First-principles data

Task: estimate the RPBE result for LiNbO3-type LiTaO3.
Answer: V/N 11.2 Å³ per atom
In the lab, it shows a volume of 10.57 Å³/atom (293 K, diffraction).

Q: What does PBE give for Cs [Im-3m] (-1.5% biaxial strain in the (111) plane)?
A: The V/N is 115.0 Å³ per atom.
Measurements on unstrained Cs (Im-3m) find a volume of 111.66 Å³/atom (78 K, diffraction).